r²SCAN+rVV10 gives C4H12CuN10O8 in P21/c an atomic volume of 9 Å3/atom. Experimentally, it has a volume of 9.42 Å³/atom (296 K, diffraction).
r²SCAN+rVV10 gives C7H2NBr2Cl in P21/m, no. 11 an atomic volume of 15 Å3/atom. As measured, C7H2NBr2Cl (P21/m) has a volume of 16.08 Å³/atom (173 K, diffraction).
r2SCAN gives KH2PO2 in C2/c, no. 15 an atomic volume of 14 Å3/atom. Experiment gives KH2PO2 (C2/c) a volume of 14.32 Å³/atom (296 K, diffraction).
r2SCAN gives K2CdPt2O6 in C2/m, no. 12 an atomic volume of 15 Å3/atom.